Ru2Si (I4/mmm), in the unit cell of Pt2Si; HISS (remark: without LO-TO splitting); maximum zone-center phonon frequency (no LO-TO splitting): 366 cm^-1
SrZrSO6 (P312); MACE-MPA-0 (machine-learned potential) (remark: without LO-TO splitting); maximum zone-center phonon frequency (no LO-TO splitting): 712 cm^-1
GaScN2 (C2/m); hybrid DFT (HSE06); calculated electronic band gap: 2.37 eV
InMg2SrGe (I4mm); PET-OMAD-S (machine-learned potential); V/N: 24.9 Å3/atom
Mn2P (P4/nmm), in the unit cell of Mn2As; hybrid DFT (HSE06); calculated electronic band gap: 0.00 eV; vs expt.: unstrained Mn2P (P-62m): band gap 0 eV (a metal, no gap)
ZrNaRb2OF5 (I4mm); sX-LDA; calculated smallest direct gap: 6.803 eV
AgPdC2 (R-3m); PBEsol+DMFT; largest lasting magnetic moment of any d shell in the paramagnetic regime: 0.043 μB; largest unscreened (instantaneous) d-shell local moment: 0.967 μB; QP mass enhancement: 1.006
Ba4SiGeS4Se4 (Pm); DD-RSH-CAM; calculated electronic band gap: 3.89 eV
Li2SiSe3 (Imm2); DFT-PBEsol; wavenumber of the lowest-lying optical phonon at the Brillouin zone centre (negative if imaginary): 44.55 cm^-1
Sn3As2SeS5 (P1), (010)-plane biaxial strain: -0.5%; PET-OMAD-S (machine-learned potential); wavenumber of the lowest-lying optical phonon at the Brillouin zone centre (negative if imaginary): 44.61 cm^-1
Mo2W (Fmmm); hybrid DFT (HSE06); calculated electronic band gap: 0.00 eV
AlYGaSn (Pmmm); vdW-DF3-opt2 (remark: doubtful); average DOS within approximately ±0.2 eV of the Fermi level: 0.323 states/eV per atom
Ga2Sc (P6/mmm); AM05; V/N: 17.1 Å3/atom; vs expt.: Ga2Sc (Imma): volume 18.06 Å³/atom (diffraction)
HgTlFCl2 (P21/m); mTASK; calculated smallest direct gap: 3.671 eV
Rb2LiAlF6 (P-3m1); hybrid DFT (HSE06); calculated electronic band gap: 9.13 eV
Pd2LaMg (P4/mmm); DFT-PBEsol; c33: 162.7 GPa; c44: 21.69 GPa; Drude plasma energy ħω_p averaged over directions: 5.040 eV; Drude ħω_p (ab-plane component): 4.724 eV; ħω_p,c: 5.619 eV; ρ0λ averaged over transport directions: 12.61 10⁻¹⁶ Ω m²
Ni4W (I4/m), uniaxial strain ∥ [100]: -1%; optB88-vdW; average DOS within approximately ±0.2 eV of the Fermi level: 0.920 states/eV per atom
V2WS2Se4 (Cm); HSE06+D3(BJ); V/N: 18.0 Å3/atom
InSrO3 (Pm-3m); DFT (r2SCAN); length of lattice vector a: 4.143 Å; crystal density: 5.848 g/cm3; nearest-neighbor distance averaged over all atoms: 2.243 Å; average distance from Sr to its 12 nearest neighbors: 2.930 Å
HfSiO4 (I41/amd); r2SCANh; calculated smallest direct gap: 7.361 eV
ScYSeS (Cm); HISS; average DOS within approximately ±0.4 eV of the Fermi level: 0.188 states/eV per atom; alloy formation enthalpy from the R3m parent compounds Sc2SeS and Y2SeS: 19.14 meV per atom
TiRuO3 (R-3); DFT-PBEsol; c33: 266.7 GPa; c44: 115.0 GPa; Poisson's ratio (Voigt–Reuss–Hill average): 0.360; longitudinal wave velocity of the polycrystalline aggregate: 7.375 km s⁻¹; polycrystalline transverse sound velocity: 3.453 km s⁻¹; Debye temperature derived from elastic moduli: 533.9 K
VNaOBr3Cl (P1); rVV10 (remark: without LO-TO splitting); maximum zone-center phonon frequency (no LO-TO splitting): 852 cm^-1
PtRhTi (P63/mmc); DFT-PBEsol; wavenumber of the lowest-lying optical phonon at the Brillouin zone centre (negative if imaginary): 84.00 cm^-1; ab-plane electron-phonon resistivity at 300 K: 57.79 μΩ cm; phonon-limited resistivity along the c axis at 300 K: 28.52 μΩ cm; electron-phonon coupling parameter: 0.458; electron mean free path λ (300 K): 3.875 nm
Cu3PS4 (P-43m), in the unit cell of Cu3PSe4; DFT (r2SCAN); calculated electronic band gap: 0.00 eV
Cs6H4IBr (C2/m); MS-B86bl (remark: doubtful: it includes the strain energy of another functional's geometry); alloy formation enthalpy from the P-3m1 parent compounds Cs3H2Br and Cs3H2I: 2.321 meV per atom
AlY3As4 (R3m); DFT (r2SCAN); formation energy per atom: -1.03 eV atom⁻¹
K2SnZn2Te4 (C2/m); DFT-PBEsol (remark: doubtful); ε(0): 21.1
Al5P3As2 (R3m); PET-OMat-S (machine-learned potential); c44: 38.51 GPa; Poisson's ratio (Voigt–Reuss–Hill average): 0.257; HV (empirical estimate): 6.616 GPa; longitudinal wave velocity of the polycrystalline aggregate: 6.841 km s⁻¹; polycrystalline transverse sound velocity: 3.912 km s⁻¹; Debye temperature derived from elastic moduli: 462.5 K
AgCa2LiCl6 (R3); PBEsol+D3(BJ); me*: 0.47 m₀
MoO3-II, (001)-plane biaxial strain: +1.5%; r2SCAN+rVV10; wavenumber of the lowest-lying optical phonon at the Brillouin zone centre (negative if imaginary): 100.8 cm^-1
Ga4C3 (R-3m), (0001)-plane biaxial strain: -0.8%; hybrid DFT (HSE06); V/N: 12.2 Å3/atom